Calculated properties

Within DFT-PBE, a sheet of GeSe (germanium monoselenide) is found to have a cell length a of 3.976 Å, an avg. NN distance rNN of 2.542 Å, a thickness between the outermost atoms of 2.609 Å, a minimum first-shell distance around Se of 2.542 Å and a distance from Se to its farthest first-shell neighbor of 2.664 Å.
Cu2SnS3 (dicopper tin trisulfide) (Cm) was studied in DFT-r2SCAN, where its cell length a equals 6.662 Å, its b lattice parameter equals 11.54 Å, its c-axis lattice parameter equals 6.640 Å, its volumetric mass density equals 4.716 g/cm3, its avg. NN distance rNN equals 2.304 Å and its angle between the a and c axes of the conventional cell equals 109.4 deg. As measured, Cu2SnS3 (cubic, F-43m) has a density of 4.69 g/cm³ (X-ray density from lattice parameters).
Hf1 Pt1 S2 Se2 (P2/m) was studied in PBE+D3(BJ), where its cell length a equals 5.889 Å, its b lattice parameter equals 3.664 Å, its c-axis lattice parameter equals 5.973 Å, its volumetric mass density equals 7.711 g/cm3, its avg. NN distance rNN equals 2.489 Å and its angle between the a and c axes of the conventional cell equals 95.60 deg.
C2 Hf3 Mo3 N4 (P3m1) was studied in DFT-r2SCAN, where its cell length a equals 3.029 Å, its c-axis lattice parameter equals 16.93 Å, its volumetric mass density equals 11.15 g/cm3 and its avg. NN distance rNN equals 2.214 Å.
AlB2-type tantalum diboride (P6/mmm) (P = 6 GPa) was studied in DFT-PBE, where its cell length a equals 3.078 Å, its c-axis lattice parameter equals 3.302 Å, its volumetric mass density equals 12.41 g/cm3, its avg. NN distance rNN equals 1.993 Å, its minimum first-shell distance around Ta equals 2.426 Å and its distance from Ta to its farthest first-shell neighbor equals 2.426 Å. When TaB2 (P6/mmm) at ambient pressure is measured, the density is 12.6 g/cm³ (298 K). When TaB2 (hexagonal, P6/mmm) at ambient pressure is measured, a = 3.1, c = 3.3 Å.
Within DFT-PBE, Ag1 Sb1 Se1 Te1 (P3m1) is found to have a cell length a of 4.237 Å, a c-axis lattice parameter of 6.927 Å, a volumetric mass density of 6.725 g/cm3 and an avg. NN distance rNN of 2.953 Å.
Within PBE+U, Ge2 Mg3 Ni1 O8 (P-3m1) is found to have a cell length a of 6.031 Å and a c-axis lattice parameter of 4.997 Å.
In6Se7 (P21/m) (+1.6% biaxial strain in the (001) plane) was studied in DFT-r2SCAN, where its cell length a equals 9.682 Å, its b lattice parameter equals 4.162 Å, its c-axis lattice parameter equals 17.64 Å, its volumetric mass density equals 5.917 g/cm3, its avg. NN distance rNN equals 2.727 Å and its minimum first-shell distance around In equals 2.644 Å. In the lab, In6Se7 (P21/m) shows a = 9.433, b = 4.068 Å (300 K, powder X-ray diffraction, on the paper's own axes).
Within DFT-PBEsol, Hf1 N6 Zr5 (C2/m) is found to have a cell length a of 16.71 Å, a b lattice parameter of 3.212 Å, a c-axis lattice parameter of 5.559 Å, a volumetric mass density of 8.480 g/cm3, an avg. NN distance rNN of 2.260 Å and an angle between the a and c axes of the conventional cell of 109.4 deg.
C2 W1 Zr1 (Pmm2) ([001] axis strained uniaxially by -1%) was studied in DFT-r2SCAN, where its cell length a equals 2.874 Å, its b lattice parameter equals 3.081 Å, its c-axis lattice parameter equals 5.339 Å, its volumetric mass density equals 10.51 g/cm3, its avg. NN distance rNN equals 2.220 Å and its minimum first-shell distance around Zr equals 2.332 Å.
Mn3O4 (I41/amd) (-1.5% uniaxial strain along [001]) was studied in DFT-PBE (remark: not the ground state), where its cell length a equals 5.850 Å, its c-axis lattice parameter equals 9.470 Å, its volumetric mass density equals 4.689 g/cm3, its avg. NN distance rNN equals 1.967 Å, its minimum first-shell distance around O equals 1.956 Å and its distance from O to its farthest first-shell neighbor equals 2.033 Å. When unstrained Mn3O4 (hausmannite, I41/amd) is measured, the density is 4.7 g/cm³ (printed as specific gravity). When unstrained Mn3O4 (α, hausmannite, I41/amd) is measured, a = 8.14 Å (tetragonal, large F-centred cell, approximate, X-ray diffraction).
F3 Li1 Ta1 (P63/mmc) ([1-100] axis strained uniaxially by -2.4%) was studied in DFT-PBEsol, where its cell length a equals 5.402 Å, its c-axis lattice parameter equals 6.604 Å, its volumetric mass density equals 4.769 g/cm3, its avg. NN distance rNN equals 1.873 Å, its minimum first-shell distance around Li equals 1.808 Å and its distance from Li to its farthest first-shell neighbor equals 1.812 Å.
Within DFT-PBEsol, As2 Cu1 Li2 Tl1 (R3m) (P = 10 GPa) is found to have a cell length a of 4.079 Å, a c-axis lattice parameter of 20.49 Å, a volumetric mass density of 7.285 g/cm3, an avg. NN distance rNN of 2.427 Å and a ⟨d⟩ from the Tl site to its 4 NNs of 2.659 Å.
B27 titanium monosilicide was studied in DFT-PBE, where its cell length a equals 6.532 Å, its b lattice parameter equals 3.647 Å, its c-axis lattice parameter equals 5.007 Å, its volumetric mass density equals 4.229 g/cm3, its avg. NN distance rNN equals 2.487 Å and its minimum first-shell distance around Si equals 2.406 Å. In the lab, it shows a = 6.55, b = 3.64, c = 4.99 Å (published cell of synthetic TiSi, on the paper's own axes) and a density of 4.24 g/cm³ (orthorhombic).
ZrTi3Si4 (Pm) (-1% biaxial strain in the (001) plane) was studied in DFT-PBE, where its cell length a equals 5.048 Å, its b lattice parameter equals 3.650 Å, its c-axis lattice parameter equals 6.732 Å, its volumetric mass density equals 4.648 g/cm3, its avg. NN distance rNN equals 2.504 Å and its minimum first-shell distance around Si equals 2.399 Å.
Ag1 Hf1 Ni1 O4 (Imma) was studied in PBE+U, where its cell length a equals 6.255 Å, its b lattice parameter equals 6.520 Å and its c-axis lattice parameter equals 8.804 Å.
Fe2 Ir1 V3 (Pmma) was studied in DFT-PBE, where its cell length a equals 12.40 Å, its b lattice parameter equals 2.812 Å and its c-axis lattice parameter equals 4.305 Å.
Within DFT-r2SCAN, O9 Sr3 Ti2 Zr1 (Cmmm) (biaxial ε∥ = -0.75%, (001) plane) is found to have a cell length a of 5.594 Å, a b lattice parameter of 16.79 Å, a c-axis lattice parameter of 4.033 Å, a volumetric mass density of 5.207 g/cm3, an avg. NN distance rNN of 2.105 Å and a minimum first-shell distance around Ti of 1.918 Å.
As1 In2 P1 (Pmm2) (biaxial ε∥ = +3%, (001) plane) was studied in DFT-PBEsol, where its cell length a equals 4.361 Å, its b lattice parameter equals 4.362 Å, its c-axis lattice parameter equals 17.31 Å, its volumetric mass density equals 5.077 g/cm3, its avg. NN distance rNN equals 2.605 Å and its minimum first-shell distance around P equals 2.584 Å.
Within DFT-PBEsol, Al1 Ga1 In1 P3 (P3m1) is found to have a cell length a of 3.954 Å, a c-axis lattice parameter of 19.41 Å, a volumetric mass density of 3.847 g/cm3, an avg. NN distance rNN of 2.384 Å, a minimum first-shell distance around In of 2.481 Å and a distance from In to its farthest first-shell neighbor of 2.543 Å.
Mo1 Pt1 Se4 (P2/m) was studied in rev-vdW-DF2, where its cell length a equals 5.468 Å, its b lattice parameter equals 3.541 Å, its c-axis lattice parameter equals 6.569 Å, its volumetric mass density equals 7.927 g/cm3, its avg. NN distance rNN equals 2.543 Å and its angle between the a and c axes of the conventional cell equals 91.28 deg.
Cd1 Ni1 Se2 (R3m) was studied in DFT-PBE, where its cell length a equals 4.079 Å, its c-axis lattice parameter equals 20.03 Å, its volumetric mass density equals 5.679 g/cm3, its avg. NN distance rNN equals 2.437 Å, its minimum first-shell distance around Ni equals 2.355 Å and its distance from Ni to its farthest first-shell neighbor equals 2.404 Å.
Within DFT-PBEsol, La2Co3 (Cmce) is found to have a cell length a of 4.692 Å, a b lattice parameter of 10.13 Å, a c-axis lattice parameter of 7.655 Å, a volumetric mass density of 8.298 g/cm3, an avg. NN distance rNN of 2.576 Å and a minimum first-shell distance around La of 2.885 Å. Measurements on it find a = 4.853, b = 10.35, c = 7.801 Å (diffraction, on the paper's own axes).
AuAg9In2 (Cmmm) (+0.8% uniaxial strain along [100]) was studied in DFT-r2SCAN, where its cell length a equals 5.875 Å, its b lattice parameter equals 17.66 Å, its c-axis lattice parameter equals 4.186 Å, its volumetric mass density equals 10.68 g/cm3, its avg. NN distance rNN equals 2.913 Å and its minimum first-shell distance around In equals 2.914 Å.